Calculated properties

According to DFT (PBEsol), a substitutional gold impurity at the nickel site in NiO (R-3m) (site fraction 1/14) has an a-axis lattice constant of 2.963 Å, a unit-cell edge length c of 7.124 Å, an average distance from the impurity site to the 6 nearest atoms of 2.343 Å and a volume change per atom of 3.221 %.

According to PBE+D3(BJ), ordered Hf0.6Zr0.4S2 (C2/m) has an a-axis lattice constant of 31.31 Å, a b of 3.618 Å, a unit-cell edge length c of 5.737 Å, a D_calc of 5.308 g/cm³, a mean distance to the closest neighbouring atom of 2.544 Å and an interaxial angle β in the conventional cell of 90.02 degrees.

According to rev-vdW-DF2, Pt2S2SeTe (P3m1) has an a-axis lattice constant of 3.772 Å and a unit-cell edge length c of 9.735 Å.

At the DFT (PBEsol) level, B substituting for Si (site 4 of 4) in SnSi4C3Ge2 (Cm) (1 in 12) shows an a-axis lattice constant of 5.938 Å, a b of 3.429 Å, a unit-cell edge length c of 14.67 Å, a mean separation between the doped site and its nearest neighbour (NN) of 1.640 Å and a volume change per atom of -2.424 %.

According to r²SCAN+D3(BJ), ordered Hf0.8Zr0.2Se2 (C2/m) has an a-axis lattice constant of 13.98 Å, a b of 3.754 Å, a unit-cell edge length c of 14.39 Å, a D_calc of 7.015 g/cm³, a mean distance to the closest neighbouring atom of 2.663 Å and an interaxial angle β in the conventional cell of 92.19 degrees.

At the DFT (PBE) level, a substitutional aluminum impurity at the indium site in InSc2N3 (P-3m1) (site fraction 1/6) shows an a-axis lattice constant of 3.221 Å, a unit-cell edge length c of 15.67 Å, an average distance from the impurity site to the 6 nearest atoms of 2.160 Å and a volume change per atom of -1.945 %.

At the DFT (PBEsol) level, O substituting for H (site 3 of 3) in Ba2CuH6 (Cmce) (8.33% O) shows an a-axis lattice constant of 14.15 Å, a b of 5.820 Å, a unit-cell edge length c of 5.820 Å and a mean separation between the doped site and its nearest neighbour (NN) of 1.918 Å.

At the DFT-LDA level, a substitutional antimony impurity at the sulfur site (site 1 of 3) in ZnS (R3m) (site fraction 1/12) shows an a-axis lattice constant of 3.753 Å, a unit-cell edge length c of 28.11 Å, an average distance from the impurity site to the 4 nearest atoms of 2.495 Å and a volume change per atom of 3.058 %.

According to DFT (PBEsol), a substitutional nitrogen impurity at the carbon site in β-SiC (site fraction 1/16) has an a-axis lattice constant of 4.347 Å, an average distance from the impurity site to the 4 nearest atoms of 1.906 Å and a volume change per atom of -0.856 %.

According to r2SCAN meta-GGA, bct Sn (I4/mmm) has an a-axis lattice constant of 4.026 Å and a unit-cell edge length c of 3.347 Å. When it is measured, a = 3.182, c = 5.831 Å (diffraction).

According to DFT (PBEsol), Hg substituting for Al in GaAlInP3 (P3m1) (1 in 4) has an a-axis lattice constant of 3.961 Å, a unit-cell edge length c of 9.797 Å, an average distance from the impurity site to the 4 nearest atoms of 2.512 Å and a volume change per atom of 1.195 %.

At the DFT (PBEsol) level, GaAlB2N4 (R3m) shows an a-axis lattice constant of 2.865 Å and a unit-cell edge length c of 28.22 Å.

According to DFT (PBEsol), a substitutional carbon impurity at the nitrogen site (site 1 of 2) in β-Si3N4 (P6_3/m) (site fraction 1/24) has an a-axis lattice constant of 7.668 Å, a unit-cell edge length c of 2.905 Å, an average distance from the impurity site to the 3 nearest atoms of 1.809 Å and a volume change per atom of 0.949 %.

According to DFT (PBE), Cs2Se3 (Cmc2_1) has an a-axis lattice constant of 8.124 Å, a b of 11.79 Å, a unit-cell edge length c of 8.518 Å, a D_calc of 4.092 g/cm³, a mean distance to the closest neighbouring atom of 2.890 Å and a mean separation ⟨d⟩ between cesium and its 8 closest neighbors of 3.807 Å. Experimentally, it has a = 8.015, b = 11.406, c = 8.282 Å (diffraction, on the paper's own axes).

According to DFT (PBE), LaB12 (Fm-3m) has an a-axis lattice constant of 7.621 Å, a D_calc of 4.032 g/cm³, a mean distance to the closest neighbouring atom of 1.850 Å and a shortest interatomic contact of 1.768 Å.

According to PBE+D3(BJ), a substitutional bismuth impurity at the selenium site (site 2 of 6) in ordered Ta0.5Nb0.5S0.5Se1.5 (P3m1) (site fraction 1/18) has an a-axis lattice constant of 3.374 Å, a unit-cell edge length c of 24.73 Å, an average distance from the impurity site to the 3 nearest atoms of 3.044 Å and a volume change per atom of 0.308 %.

According to r2SCAN meta-GGA, a substitutional boron impurity at the silicon site in WSiC2 (R3m) (site fraction 1/7) has an a-axis lattice constant of 3.082 Å, a unit-cell edge length c of 16.56 Å, an average distance from the impurity site to the 4 nearest atoms of 1.720 Å and a volume change per atom of -2.260 %.

At the PBE+D3(BJ) level, a substitutional selenium impurity at the tellurium site (site 2 of 3) in tsumoite (BiTe) (5.56% Se doping) shows an a-axis lattice constant of 4.407 Å, a unit-cell edge length c of 23.63 Å, an average distance from the impurity site to the 3 nearest atoms of 2.923 Å and a volume change per atom of -1.092 %.

According to rev-vdW-DF2, ordered GeSb2Se1.5Te2.5 (Pm) has an a-axis lattice constant of 7.234 Å, a b of 4.194 Å and a unit-cell edge length c of 13.72 Å.

According to DFT (PBEsol), RbCsS3 (Cmc2_1) has an a-axis lattice constant of 7.635 Å, a b of 10.40 Å, a unit-cell edge length c of 7.800 Å, a D_calc of 3.373 g/cm³, a mean distance to the closest neighbouring atom of 2.579 Å and a mean separation ⟨d⟩ between rubidium and its 9 closest neighbors of 3.482 Å.

According to DFT (PBE), rock-salt SrS (Fm-3m) has an a-axis lattice constant of 6.060 Å, a D_calc of 3.571 g/cm³, a mean distance to the closest neighbouring atom of 3.030 Å and a mean separation ⟨d⟩ between strontium and its 6 closest neighbors of 3.030 Å. When it is measured, a = 6.02 Å and the density is 3.7 g/cm³ (NaCl type).

At the r2SCAN meta-GGA level, a substitutional germanium impurity at the antimony site in hexagonal Na3Sb (P6_3/mmc) (site fraction 1/6) shows an a-axis lattice constant of 5.296 Å, a unit-cell edge length c of 9.505 Å, an average distance from the impurity site to the 11 nearest atoms of 3.251 Å and a volume change per atom of -1.164 %.

According to r2SCAN meta-GGA, InGaScSb3 (I4mm) has an a-axis lattice constant of 4.028 Å and a unit-cell edge length c of 20.05 Å.

According to DFT (PBE), Ge substituting for Ga in InGaSe3 (R3c) (25% Ge) has an a-axis lattice constant of 6.821 Å, a unit-cell edge length c of 18.45 Å, an average distance from the impurity site to the 6 nearest atoms of 2.723 Å and a volume change per atom of 1.030 %.